{"compound": "monoclinic SnCdNa2S3Se", "space_group": "#8", "method": "GW (G₀W₀@HSE06)", "theoretical band-gap energy [eV]": 3.14}
{"compound": "cubic Ti4C3N", "space_group": "#221", "method": "rev-vdW-DF2", "theoretical band-gap energy [eV]": 0.00}
{"compound": "t-Se", "system": "+1.6% (11-20) biaxial strain", "method": "r2SCAN+rVV10", "theoretical band-gap energy [eV]": 0.90, "expt.": "unstrained Se (gray, helical chains, P3121): band gap = 1.84 eV"}
{"compound": "LaTeO3F", "space_group": "P-1", "system": "+1% uniaxial strain along [100], other dimensions held", "method": "TM", "theoretical band-gap energy [eV]": 3.84}
{"compound": "trigonal ordered RbSnP0.5Sb0.5", "space_group": "#156", "method": "HSE", "theoretical band-gap energy [eV]": 0.60}
{"compound": "Ca2P", "space_group": "Pnnm", "system": "on the lattice of Sr2P", "method": "GAM", "theoretical band-gap energy [eV]": 0.00}
{"compound": "tetragonal AlAuS2", "space_group": "#122", "method": "HSE", "theoretical band-gap energy [eV]": 1.93}
{"compound": "cubic Ni3CrS4", "space_group": "#215", "method": "r²SCAN", "theoretical band-gap energy [eV]": 0.00}
{"compound": "rhombohedral Bi3ScS6", "space_group": "#148", "method": "LDA", "theoretical band-gap energy [eV]": 1.34}
{"compound": "rhombohedral Lu4Ba3O9", "space_group": "#146", "system": "uniaxial [1-100] strain of +1.5%", "method": "HSE", "theoretical band-gap energy [eV]": 4.96, "expt.": "unstrained Lu4Ba3O9 (R3): band gap = 5.64 eV (powder, diffuse reflectance)"}
{"compound": "Ca2Al2S2Se3", "space_group": "P-3m1", "method": "HSE06+D3", "theoretical band-gap energy [eV]": 2.12}
{"compound": "rhombohedral NaH", "space_group": "#160", "method": "M06-2X", "theoretical band-gap energy [eV]": 6.03}
{"compound": "monoclinic PtNi2Co6Ti3", "space_group": "#12", "method": "PBEsol+DMFT", "theoretical band-gap energy [eV]": 0.00}
{"compound": "trigonal Zn2MgS2Te", "space_group": "#156", "system": "in the unit cell of CdZn2S2Te", "method": "LDA", "theoretical band-gap energy [eV]": 0.30}
{"compound": "orthorhombic Pd2Ti", "space_group": "#71", "method": "HSE", "theoretical band-gap energy [eV]": 0.00}
{"compound": "monoclinic ordered Ga0.5Al1.5NP", "space_group": "#6", "method": "evGW@r2SCAN", "theoretical band-gap energy [eV]": 2.12}